When tetragonal HfNi$_{9}$Al$_{2}$ (P4/mmm) is calculated with r²SCAN, the small-sphere absorption in water over the 400–700 nm range is 14 μm²/μm³ and the small-sphere absorption in water over the 700–1350 nm range is 2.7 μm²/μm³.
When trigonal Al$_{2}$CrF$_{9}$ (P$\bar{3}$m1) is calculated with r2SCAN+U shifted to the HSE06 gap, the direct absorption onset at α = 1 μm⁻¹ is 6.92 eV, the calculated onset energy in excess of the band gap E$_{g}$ is 1.16 eV, the direct absorption onset at α = 10 μm⁻¹ is 8.42 eV, the absorption coefficient at 589 nm from direct transitions is 0.00 per μm and the η$_{max}$ of an ideal 0.5 μm thick solar cell (direct transitions only) is 0.0 %.
When Cs2B12H12 (Fm-3) is measured, the volume is 13.80 Å³/atom (diffraction). We ran r²SCAN on cubic Cs$_{2}$B$_{12}$H$_{12}$ (Fm$\bar{3}$) and found that its atomic volume is 14 Å³/atom.
We ran r²SCAN on Mo2Cr3C2 (C2/m) and found that its free-carrier plasma energy without interband screening is 3.59 eV, its minimum Drude plasma frequency over polarization directions is 2.96 eV, its energy of the lowest plasmon mode is 12.05 eV, its solar absorptivity of the opaque material is 37 %, its light transmittance τ$_{v}$ of a 10 nm layer is 14 % and its hyperbolic spectral bandwidth Δ(ħω) is 0.00 eV.
We ran r²SCAN on monoclinic AcPuN$_{2}$Br (P2$_{1}$/m) and found that its 6d orbital population per Ac atom (occupied states) is 1.4, its centroid of the occupied Ac 6d PDOS (E$_{VBM}$ = 0) is -2.99 eV, its 5f orbital population per Ac atom (occupied states) is 0.4, its centroid of the occupied Ac 5f PDOS (E$_{VBM}$ = 0) is -2.70 eV, its 6d orbital population per Pu atom (occupied states) is 1.7 and its centroid of the occupied Pu 6d PDOS (E$_{VBM}$ = 0) is -3.08 eV.
We ran r²SCAN on orthorhombic MoRu$_{3}$ (Pmmn) and found that its 4d orbital population per Mo atom (occupied states) is 5.1, its normalized first moment of the occupied Mo 4d projected density of states about E$_{F}$ is -2.74 eV, its 4d orbital population per Ru atom (occupied states) is 7.2 and its normalized first moment of the occupied Ru 4d projected density of states about E$_{F}$ is -2.88 eV.
We ran r²SCAN on monoclinic Au$_{2}$Zn$_{5}$ (C2/c) and found that its average Bader charge of Au is -0.97 e and its average Bader charge of Zn is 0.39 e.
We ran r2SCAN+U on rhombohedral Co$_{2}$Ti$_{3}$P$_{6}$TeO$_{24}$ (R3) and found that its opposite-spin valence band edge below the VBM is 1.76 eV and its onset of opposite-spin states above the bottom of the conduction band is 0.18 eV.
When Li2PbNpSe4 (P2/m) is calculated with r²SCAN, the heat of formation is -1.3 eV per atom.
When V2O3F3 (P1) is calculated with r2SCAN+U, the electron effective mass is 8.70 m_0.
When C10H8O8Zn (C2/c) is calculated with r2SCAN+rVV10, the formation energy relative to the convex hull is 200 meV/atom, the cohesive energy per atom is 5.11 eV per atom and the density is 2.09 g/cm3.
We ran r2SCAN+rVV10 on monoclinic Cs$_{2}$HgU$_{3}$S$_{8}$ (Cm) and found that its 5p orbital population per Cs atom (occupied states) is 6.0, its normalized first moment of the occupied Cs 5p projected density of states about E$_{F}$ is -8.65 eV, its 5d orbital population per Hg atom (occupied states) is 10, its normalized first moment of the occupied Hg 5d projected density of states about E$_{F}$ is -5.64 eV, its 6d orbital population per U atom (occupied states) is 2.5 and its 5f orbital population per U atom (occupied states) is 2.8.
When tetragonal Ca$_{2}$Ni$_{4}$GaSi$_{3}$ (P$\bar{4}$m2) is calculated with r²SCAN, the real part of the dielectric function at 633 nm is -5.2 and the absorptive part ε$_{2}$ of the complex permittivity for 633 nm light is 11.
When hexagonal Cr$_{3}$AlC$_{2}$ (P6$_{3}$/mmc) is calculated with r²SCAN, the volume magnetization μ$_{0M}$ is 0.42 T and the spin polarisation P(E$_{F}$) is -8 %.
When trigonal ZnAm$_{6}$Si$_{2}$S$_{14}$ (P3) is calculated with r²SCAN, the zinc 3d density of states at the Fermi energy per eV per zinc atom is 0.018, the americium 6d density of states at the Fermi energy per eV per americium atom is 0.053, the americium 5f density of states at the Fermi energy per eV per americium atom is 1.14, the silicon 3p density of states at the Fermi energy per eV per silicon atom is 0.007 and the sulfur 3p density of states at the Fermi energy per eV per sulfur atom is 0.18.
We ran r2SCAN+rVV10 on monoclinic GaTiSe$_{3}$ (P2$_{1}$/m) and found that its atomic volume is 24 Å³/atom.
We ran r2SCAN+U shifted to the HSE06 gap on CrAsO4 (Cmcm) and found that its a-axis refractive index at 589 nm is 1.92, its refractive index for 589 nm light polarised parallel to the b-axis is 2.00 and its RI at 589 nm (along c) is 2.00.
We ran r²SCAN on monoclinic La$_{2}$Y$_{3}$In$_{4}$ (P2$_{1}$/c) and found that its maximum ρλ over the transport axes is 82.8 ×10⁻¹⁶ Ω m².
When monoclinic IrZnSn$_{4}$ (C2/m) is calculated with r²SCAN, the 5p orbital population per Sn atom (occupied states) is 2.6 and the normalized first moment of the occupied Sn 5p projected density of states about E$_{F}$ is -4.06 eV.
We ran r2SCAN+U on tetragonal Ca$_{3}$Cu$_{2}$O$_{4}$Cl$_{2}$ (I4/mmm) and found that its magnetic moment per atom is 0.0 μB/atom.
We ran r²SCAN on orthorhombic TiZn (Pmma) and found that its DOS(E$_{F}$) is 0.56 per eV per atom.
We ran r²SCAN on tetragonal Ba$_{2}$Ag$_{3}$AlGe$_{4}$ (P$\bar{4}$m2) and found that its unscreened plasma frequency is 4.08 eV, its root mean square (RMS) electron velocity on the Fermi surface is 6.45 ×10⁵ m/s, its interconnect figure of merit ρλ is 21.0 ×10⁻¹⁶ Ω m², its ω$_{p}$,min is 2.18 eV, its largest principal value of ω$_{p}$ is 4.76 eV and its resistivity × MFP along the best axis is 16.2 ×10⁻¹⁶ Ω m².
When monoclinic Zr$_{4}$GeSb$_{7}$ (Pm) is calculated with r²SCAN, the unscreened plasma frequency is 2.52 eV, the root mean square (RMS) electron velocity on the Fermi surface is 4.58 ×10⁵ m/s, the interconnect figure of merit ρλ is 37.7 ×10⁻¹⁶ Ω m², the ω$_{p}$,min is 1.07 eV, the largest principal value of ω$_{p}$ is 3.26 eV and the resistivity × MFP along the best axis is 23.4 ×10⁻¹⁶ Ω m².
We ran r²SCAN on L21 PrAu₂In and found that its small-sphere absorption in water over the 400–700 nm range is 26 μm²/μm³ and its small-sphere absorption in water over the 700–1350 nm range is 3.1 μm²/μm³.
When monoclinic Tl$_{2}$Cu$_{2}$PuTe$_{4}$ (C2/m) is calculated with r2SCAN+rVV10, the shortest Cu–Te bond length is 2.63 Å, the shortest Pu–Te bond length is 3.05 Å and the shortest Tl–Te bond length is 3.43 Å.
When monoclinic SrPdGe (P2$_{1}$/c) is calculated with r²SCAN, the elastic constant C$_{11}$ is 83.9 GPa, the elastic constant C$_{12}$ is 26.9 GPa, the elastic constant C$_{13}$ is 40.6 GPa, the elastic constant C$_{22}$ is 72.9 GPa, the elastic constant C$_{23}$ is 50.0 GPa and the elastic constant C$_{33}$ is 90.5 GPa.
When CsLuTe3O8 (R-3) is calculated with r²SCAN, the formation energy relative to the convex hull is 0.0 meV/atom, the cohesive energy per atom is 4.46 eV per atom, the density is 6.09 g/cm3 and the formation energy per atom including spin-orbit coupling is -1.791 eV per atom.
We ran r2SCAN+U on trigonal CdMnPuO$_{6}$ (P$\bar{3}$1c) and found that its formation energy relative to the convex hull is 132 meV/atom and its density is 7.45 g/cm3.
We ran r²SCAN on La4Ni3Au (Pmm2) and found that its unscreened plasma frequency is 3.98 eV, its root mean square (RMS) electron velocity on the Fermi surface is 4.30 ×10⁵ m/s, its interconnect figure of merit ρλ is 14.2 ×10⁻¹⁶ Ω m², its ω$_{p}$,min is 3.23 eV, its largest principal value of ω$_{p}$ is 4.48 eV and its resistivity × MFP along the best axis is 10.9 ×10⁻¹⁶ Ω m².
When monoclinic C$_{15}$H$_{14}$O$_{5}$ (P2$_{1}$) is calculated with r2SCAN+rVV10, the 2p orbital population per C atom (occupied states) is 2.7, the centroid of the occupied C 2p PDOS (E$_{VBM}$ = 0) is -4.98 eV, the 1s orbital population per H atom (occupied states) is 0.7, the centroid of the occupied H 1s PDOS (E$_{VBM}$ = 0) is -5.71 eV, the 2p orbital population per O atom (occupied states) is 4.4 and the centroid of the occupied O 2p PDOS (E$_{VBM}$ = 0) is -4.18 eV.
We ran r2SCAN+U on orthorhombic Sr$_{2}$VMoO$_{6}$ (Cmme) and found that its energy separation to the next valence band of the same spin is 0.42 eV.
When monoclinic K$_{2}$ReBr$_{4}$F$_{2}$ (C2/m) is calculated with r2SCAN+rVV10, the m$_{e}$*[010] is 6.3 m_0 and the m$_{e}$*[001] is 7.9 m_0.